r²SCAN run on orthorhombic Eu2Co3RuSi4 in C222, No. 21, [010] axis strained uniaxially by +3% finished: volume = 16.1 Å³ per atom
SevenNet-0 (machine-learned potential) run on rhombohedral CsOsF6 in R-3m, No. 166 finished: volume = 19.5 Å³ per atom
GGA-PBEsol run on trigonal Mg3Cd3Se2Te4 in P3m1, No. 156 finished: volume = 31.4 Å³ per atom
HSE run on tetragonal PbMgS2 in I-42d, No. 122 finished: volume = 28.4 Å³ per atom
OFR2 run on rhombohedral Pt in R-3m, No. 166 finished: volume = 15.2 Å³ per atom [measured: Pt (Fm-3m): volume 15.08 Å³/atom (diffraction)]
PET-OMat-S (machine-learned potential) run on tetragonal Fe2NiB in I-4, No. 82, [100] axis strained uniaxially by +3% finished: volume = 9.6 Å³ per atom
GGA-PBEsol run on monoclinic Sr2HfPtO6 in C2/m, No. 12, at a pressure of 10 GPa finished: volume = 12.2 Å³ per atom
r²SCAN run on beta-BaB2O4 finished: volume = 13.8 Å³ per atom [measured: volume 13.88 Å³/atom (223 K, diffraction)]
r²SCAN run on tetragonal Ta4MoIr3 in I4/mmm, No. 139 finished: volume = 16.3 Å³ per atom
GGA-PBEsol run on Zn4SiGe3O12 in Cm finished: volume = 13.1 Å³ per atom
GGA-PBEsol run on hexagonal W2Fe3Si in P63/mmc, No. 194, parallel spin alignment finished: volume = 12.0 Å³ per atom
r²SCAN run on monoclinic Na2CdGeSe3Te in Cm, No. 8 finished: volume = 28.3 Å³ per atom